Calculated properties

pyrophanite (manganese titanate) (R3̄, #148), transition: Néel; PBE force theorem, mean field; mean-field Néel temperature from the magnetic force theorem: 232 K
rhombohedral Zr-Ti-Ni compound Zr₂TiNi₉ (R3̄m, #166); DFT (PBEsol); calculated band gap: 0.00 eV
tetragonal sodium copper tantalum selenide NaCu₂TaSe₄ (I4̄2m, #121); vdW-DF-cx; net magnetic moment μ: 0.00 Bohr magnetons per atom
AgAlTe2 (Pna21); HSE06 hybrid DFT; calculated direct band gap: 2.17 eV; vs experiment: AgAlTe2 (I-42d): band gap = 2.27 eV (300 K, room-temperature measurement quoted from Tell et al.)